First-principles data

Formula; Space group; System; experiment; Functional; Remark; Result
Sr2Zn2In2Cd3Ga; C2; -; -; N12; -; volume 24.0 Å³ per atom
SrBi2ZrO6; R3; 4 GPa; -; r²SCAN; -; "a 5.982 angstrom; c-axis length 14.59 angstrom; density 7.636 g/cm³; mean nearest-neighbor separation 2.175 angstrom; shortest O–neighbor distance in the first coordination shell 2.050 angstrom; maximum first-shell O–neighbour separation r_max 2.389 angstrom"
MgBi2O6; P-31m; -; -; HSE06; -; frequency of the lowest Γ-point optical mode (negative values denote imaginary frequencies) 57.67 cm⁻¹
SbNbO4; I41/a; -; SbNbO4 (Pna21): band gap = 3.12 eV (powder); HSE06; -; calculated E_g (direct) 3.140 eV
MoNi3; Pm-3n; -; -; LDA; doubtful: it includes the strain energy of another functional's geometry; structural energy difference relative to the I4/mmm form 37.78 meV/atom
rock-salt CaO; Fm-3m; -1% biaxial strain in the (111) plane; unstrained CaO (Fm-3m): volume = 13.91 Å³/atom (diffraction); AM05; -; volume 13.4 Å³ per atom
CdPt5Sb; P4/mmm; -; -; r²SCAN; -; density of states N(E) averaged over approximately E_F ± 0.2 eV 0.390 states/eV per atom
Pd2CuZn6; P-62m; -; -; MACE-MPA-0 (machine-learned potential); -; B_0 98 GPa
Cd5Se3Te2; Imm2; -; CdSe0.6Te0.4 (hexagonal, P63mc): band gap = 1.55 eV (film, optical absorption); M08-SO; -; calculated E_g (direct) 2.513 eV
Rb2NbSeCl5; I4mm; 6 GPa; -; r²SCAN; -; static ε_r 7.2
RbNbO3; R3m; -; -; evGW0@r²SCAN; -; calculated electronic band gap 4.40 eV
K2CaMgP2; P-4m2; -; -; PBEsol; -; enthalpy of formation -0.71 eV/atom
PtPdSe4; C2/m; -; -; HSE06+D3(BJ); -; volume 18.8 Å³ per atom
Cr3WSb8; P422; -; -; PBEsol; -; calculated electronic band gap 0.00 eV
Na2Rh; Fm-3m; -; -; r²SCAN+SOC; -; "density of states N(E) averaged over approximately E_F ± 0.2 eV 1.881 states/eV per atom; maximum site-projected spin moment 0.819 Bohr magnetons; largest single-atom μ_orb (magnitude) 0.393 Bohr magnetons"
ZnTiF6; Fm-3m; +3% biaxial strain in the (001) plane; -; PBEsol; -; "frequency of the lowest Γ-point optical mode (negative values denote imaginary frequencies) 45.81 cm⁻¹; mean electronic dielectric constant ε_∞ 2.479; n_avg (long-wavelength limit, mean over directions) 1.575; Δn (n_e − n_o) -0.007"